α-CoSO$_4$ / r2SCAN meta-GGA / largest spin moment on one atom 2.731 μB [lab value: ordered moment 3.3 μB (CrVO4 type, for Co)]
PtTe2 in P-3m1 / PBE+D3(BJ) / volume 24 Å³ per atom [lab value: volume 24.43 Å³/atom (diffraction)]